We ran optB88-vdW on hexagonal Ti4PN2S (space group P-6m2) and found that its volume is 12.2 Å³/atom. When trigonal AlSiCN (space group P3m1) ((0001) plane strained biaxially by -2.4%) is calculated with LDA, the volume is 9.8 Å³/atom. When trigonal AgC2N3 (space group P3121) (+3% uniaxial strain along [1-100]) is calculated with PBEsol (remark: doubtful: two programs disagree under PBEsol), the volume is 14.8 Å³/atom. When unstrained AgC2N3 (Pnma) is measured, the volume is 14.53 Å³/atom (diffraction). When tetragonal MgSc2Ru (space group P4/mmm) is calculated with r2SCAN, the volume is 20.2 Å³/atom.